Calculated properties

[DFT-PBE] FeSi-type ruthenium monosilicide(001) surface, 9.5 Å film: surface energy = 2.11 J/m2
[DFT-r2SCAN] trigonal KMgNiO6I(11-20) surface (P312, No. 149), 5.2 Å film: ionization potential = 6.19 eV
[PBE0@PBE] orthorhombic K2S3 (potassium trisulfide) (Cmc21, No. 36), (100) face, 7.1 Å film: calculated smallest direct gap = 3.518 eV
[DFT (LDA)] trigonal Na2PdC2(11-20) surface (P-3m1, No. 164), 6.7 Å film: ionization potential = 4.25 eV
[DFT (LDA)] WMoTe4 (Pmn21), sheet, 1 layer: density of states within about 0.2 eV of the Fermi level = 0.176 states/eV per atom
[PBE+D3(BJ)] akimotoite (magnesium metasilicate) (R-3, No. 148): volume = 8.9 Å³/atom [experiment: volume = 8.75 Å³/atom (diffraction)]
[DFT-PBEsol] trigonal Ta2TiC3 (P-3m1, No. 164), N substituting for C (next to 3 Ta and 3 Ti), 1 in 12: lattice constant a = 3.108 Å, lattice constant c = 7.580 Å, mean distance from the doped site to its 6 nearest neighbours = 2.200 Å, change in volume per atom = -0.405 %
[r2SCAN+rVV10] rhombohedral Cu2SeBr (R3m, No. 160), Cl substituting for Br, 25% Cl: density of states within about 0.4 eV of the Fermi level = 0.535 states/eV per atom
[DFT-PBEsol] CdSnS2 (P4/mmm): formation energy = -0.49 eV/atom
[DFT-PBE] rhombohedral NiRu(11-20) surface (R-3m, No. 166), 5.2 Å film: surface energy = 2.53 J/m2
[AM05] C54 titanium disilicide(001) surface (Fddd, No. 70), 6.4 Å film (remark: doubtful: it includes the strain energy of another functional's geometry): surface energy = 2.23 J/m2
[PW91] Li2PdO2 (Immm): calculated band gap = 1.30 eV
[PET-OMAD-S (machine-learned potential)] tetragonal CuRh2S4 (I41/amd, No. 141), neutral native S interstitial, 28-atom cell, from the pure elements: formation energy = 1.83 eV
[DFT-PBEsol] Ti2GeSi3 (C2), (100) surface, 8.4 Å film: density of states within about 0.2 eV of the Fermi level = 0.483 states/eV per atom
[WC] rutile vanadium dioxide(100) surface, 11.3 Å film (remark: doubtful: it includes the strain energy of another functional's geometry): surface energy = 0.68 J/m2
[r2SCAN+rVV10] hexagonal TaSe2 (tantalum diselenide) (P63/mmc, No. 194), freestanding sheet, 2 layers: density of states within about 0.2 eV of the Fermi level = 0.769 states/eV per atom